DFT results

tetragonal Na2NiO2 in I4/mmm, tetragonal by DFT-PBEsol (remark: not the ground state; doubtful) → density of states within about 0.2 eV of the Fermi level 0.194 states/eV per atom, spin polarisation near the Fermi level -99.98 %
hexagonal Ga2SeS in P-6m2, hexagonal, uniaxial strain ∥ [1-100]: +1% by revPBE+D3(BJ) → hole mass (harmonic mean over directions) 0.310 m_e
monoclinic In3Li5O4 in C2/m, monoclinic by DFT-PBE → formation energy -1.24 eV/atom
Sb4Se3Te3, sheet, +2.25% uniaxial strain along a shortest lattice vector, other dimensions held by DFT-PBEsol → electron affinity 4.93 eV
tetragonal Rb2HI in P4/mmm, tetragonal, pressurized to 1 GPa by PBE0@PBE → computed smallest direct gap 4.993 eV
rhombohedral Al5BN6 in R3, rhombohedral, -0.5% (0001) biaxial strain by DFT-PBEsol → hole mass (harmonic mean over directions) 0.679 m_e, energy relative to the unstrained cell 0.788 meV/atom, mean in-plane stress, positive in tension -2.511 GPa
TiTaRuCo in P4mm by DFT-PBEsol (remark: doubtful: it includes the strain energy of another functional's geometry) → formation energy -0.38 eV/atom
monoclinic WCrO6 in Pm, monoclinic by PBE+D3(BJ) → lowest optical phonon at the zone centre (negative if imaginary) 49.88 cm⁻¹
rhombohedral NaLiTaNbO6 in R3, rhombohedral by MACE-MPA-0 (machine-learned potential) → formation energy -2.71 eV/atom
Co3NiSi8 in Cmmm, at 5 GPa by DFT-PBE → volume 12.7 Å³/atom
hexagonal WMo2NbSe8 in P-6m2, hexagonal by PBE+D3(BJ) → formation energy -0.69 eV/atom
B2 MnRh, biaxially strained by +2% in the (001) plane, cell otherwise fixed by DFT-PBEsol → mean distance to the nearest neighbour 2.622 Å, shortest distance from Rh to its first shell of neighbours 2.622 Å, longest distance from Rh to its first shell of neighbours 2.622 Å
CuZn in R-3m by PBE+D3 → volume 12.4 Å³/atom; vs experiment: CuZn (Pm-3m): volume 12.77 Å³/atom (diffraction)
orthorhombic YMn2GeC in Cmcm, orthorhombic, spin-paired calculation by DFT (LDA) → computed band gap 0.00 eV
tetragonal Eu2SrWO6 in I4/m, tetragonal by PBE+U → volume 15.3 Å³/atom
GaAlN2 in Cm, +2.4% biaxial strain in the (001) plane by HSE06@PBE → computed smallest direct gap 3.683 eV
monoclinic TiIrCo2Si4 in Pm, monoclinic by DFT-PBEsol → density of states within about 0.2 eV of the Fermi level 0.706 states/eV per atom
MoSSe, isolated sheet by DFT-PBE → computed smallest direct gap 1.571 eV
hexagonal Ti3V2Si3 in P6_3/mcm, hexagonal by DFT-PBE → largest spin moment on one atom 0.000 μB
cubic CuCd in Pm-3m, cubic, in the CuZn lattice by PET-OMat-S (machine-learned potential) (remark: without LO-TO splitting) → highest zone-center phonon frequency 250 cm-1
monoclinic MoV3Se8 in C2/m, monoclinic by DFT-PBEsol → net magnetic moment 0.28 μB/atom
rhombohedral TaRu in R-3m, rhombohedral by DFT-PBEsol → density of states within about 0.2 eV of the Fermi level 1.179 states/eV per atom, mean Fermi velocity 4.331 10⁵ m/s, energy relative to the P4/mmm structure 300.2 meV/atom
Zn4InGaO7 in P63/mmc by DFT-PBE → mean electron effective mass 0.16 m_e
InGaSe2, isolated sheet, biaxially strained in plane by +1% by DFT-PBEsol → ionization energy 5.79 eV